First-principles data

| formula | space group | system | method | remark | result | experiment |
|---|---|---|---|---|---|---|
| ZnTe doped to 10^17.8 cm⁻³ with arsenic and grown at 1000 °C with the anion chemical potential a fraction 0.2 of the way from the anion-poor to the anion-rich limit | - | - | Our DFT code (r²SCAN) | - | base-10 logarithm of the hole concentration per cm³ 18.15; log10 of the compensating charge density in cm⁻³ 12.96; supersaturation Δμ -1.30 eV | - |
| NbBO4 | I41/amd | - | DFT-HSE06 | - | theoretical lowest direct bandgap 4.30 eV | - |
| ordered Mg0.5Zn0.5O | R-3m, no. 166 | - | DFT-HSE06 | - | theoretical lowest direct bandgap 4.84 eV | Mg0.5Zn0.5O (alloy, P63mc): band gap 4.5 eV (film) |
| PaPt3Ge | P4mm | - | DFT-r2SCAN | - | average volume per atom 19 Å³ per atom | - |
| CaPo | F-43m, no. 216 | - | DFT-HSE06 | - | theoretical band-gap energy 3.0 eV | - |
| TiTaMoB6 | R3m | interstitial H | DFT-r2SCAN | - | Eb of one added H atom -2.31 eV; effective volume of one added hydrogen atom 3.5 Å^3; net cell magnetic moment change ΔM for one added H atom 0.00 μB | - |
| cation-initiated GaIn3P2As2 on AlGaAsSb under −0.9% strain | - | - | VASP (PBE) | positive if it keeps its carrier in the second material | valence-band offset ΔEv 0.330 eV; ΔECB -0.320 eV | - |
| RbLiWO4 | I-4 | - | DFT-r2SCAN | - | theoretical lowest direct bandgap 5.53 eV | - |
| ThZrTe6 (thorium zirconium telluride) | Pm, no. 6 | - | r²SCAN+rVV10 | - | crystallographic density Dx 6.87 g/cm^3; energy above the convex hull of competing phases 39 meV atom⁻¹; cohesive energy 4.37 eV per atom | - |
| intermetallic Pt3TlGa2 | P6/mmm, no. 191 | - | DFT-PBE | - | average volume per atom 19 Å³ per atom | - |
| GaIn3As3P deformed to −1.8% strain | - | - | DFT-PBEsol | - | ΔE vs. binaries 33.9 meV atom⁻¹ | - |
| Si: silicon with 2 As added and 3 Si removed, structure 0c01b8 | - | - | DFT-r2SCAN | - | E − E_start -1.19 eV | - |
| KVO3·H2O | Pnma | - | DFT-r2SCAN | - | net magnetic moment μ 0.0 Bohr magnetons per atom | - |
| ThInPo | I4/mmm | - | DFT-r2SCAN | - | crystallographic density Dx 9.88 g/cm^3; cohesive energy 4.28 eV per atom; total density of states (TDOS) at EF 0.568 per eV per atom | - |
| Mn2TeI2 | P-3m1, no. 164 | - | r²SCAN+rVV10 | - | average volume per atom 30 Å³ per atom | - |
| Rb2Sn2O3 (rubidium tin oxide) | Pmn21, no. 31 | - | r²SCAN+rVV10 | - | crystallographic density Dx 4.48 g/cm^3; energy above the convex hull of competing phases 35 meV atom⁻¹; cohesive energy 4.03 eV per atom | - |
| LiSr4B3N6 | Im-3m, no. 229 | neutral nitrogen vacancy defect (VN), N-rich growth conditions | DFT-r2SCAN | - | defect formation enthalpy ΔHf 3.7 eV | - |
| intermetallic BaSc5Ru4 | P4/nmm, no. 129 | - | DFT-r2SCAN | - | crystallographic density Dx 5.43 g/cm^3; cohesive energy 5.20 eV per atom; total density of states (TDOS) at EF 0.76 per eV per atom | - |
| TmPdAs (thulium palladium arsenide) | Pnma, no. 62 | - | DFT-r2SCAN | - | formation enthalpy -1.3 eV per atom | - |
| Eu2NH2 | P-3m1, no. 164 | face: (0 0 1) | a learned potential, on slabs that it relaxed and DFT didn't | - | average surface energy of the equilibrium crystal shape from slabs relaxed with a machine-learned potential rather than DFT 0.56 J/m^2; area fraction of the dominant facet family in the Wulff shape (MLIP-relaxed slabs, no DFT relaxation) 74 %; equilibrium crystal shape (ECS) flatness (slabs relaxed by ML potential, not DFT) 1.32; equilibrium crystal shape (ECS) elongation from MLFF-relaxed slabs without DFT relaxation 1; sphericity of the equilibrium crystal shape from slabs relaxed with a machine-learning potential rather than DFT 0.84; proportion of the equilibrium habit covered by {001} faces, based on MLP-relaxed slabs without DFT re-relaxation 26 % | - |
| BAs doped to 10^18.8 cm⁻³ with beryllium and grown at 1400 °C with the anion chemical potential a fraction 0.5 of the way from the anion-poor to the anion-rich limit | - | - | VASP (PBEsol with hybrid band edges) | - | base-10 logarithm of the hole concentration per cm³ 18.80; acceptor ionization energy EA 0.0474 eV; log10 of the compensating charge density in cm⁻³ 13.91; log₁₀ solid solubility (cm⁻³) 20.10; supersaturation Δμ -0.819 eV | - |
| ZrNiCuSi2 | P4/nmm | - | a learned potential, on a structure that the potential relaxed and DFT didn't | - | MLIP-relaxed volume (no DFT relaxation) 13.84 Å³ per atom; E_f (MLIP energy and geometry, not DFT-relaxed) -0.653 eV per atom; ΔE_MLIP vs. competing phases (MLIP-relaxed, not DFT-relaxed) 7 meV atom⁻¹ | - |
| Pt/Ru(0001) at 300 °C and 100 Pa | - | - | Our DFT code (PBE) | - | minimum site-exchange energy with the second layer 0.61 eV; Ea(O + H) 0.67 eV; Ea(OH + H) 0.28 eV | - |
| Na4BaO3 | C2/m | - | DFT-r2SCAN | - | theoretical lowest direct bandgap 2.86 eV | - |
| alpha-CdSO4 | Pmn21 | - | DFT-r2SCAN | - | formation enthalpy -1.5 eV per atom | formation enthalpy -933.2 kJ/mol (powder, standard thermochemical table) |
| Li2Y2Cu2P3 | P-3m1 | (0001) surface | DFT-r2SCAN | - | surface energy σ 0.5 J/m^2 | - |
| Na3RhCl6 (sodium rhodium chloride) | P-31c, no. 163 | - | DFT-HSE06 | - | theoretical band-gap energy 3.6 eV | - |
| RbICl | I4/mmm, no. 139 | - | r²SCAN+rVV10 | - | formation enthalpy -1.5 eV per atom | - |
| La2BiO2 | I4/mmm | (102) surface | r²SCAN+rVV10 | - | work function φ 2.1 eV | - |
| WZ-GaInN2 layer (thickness d = 10 µm, doping N = 6 × 10¹⁵ cm⁻³) | - | - | DFT-PBEsol | - | ΔE vs. binaries 77.2 meV atom⁻¹ | - |
| SnICl | P63mc | - | DFT-r2SCAN | - | crystallographic density Dx 4.23 g/cm^3; energy above the convex hull of competing phases 50 meV atom⁻¹; cohesive energy 2.73 eV per atom | - |
| Li2Er8H8S9 | P63/mmc | - | DFT-HSE06 | 4f levels left out | theoretical band-gap energy 2.4 eV | - |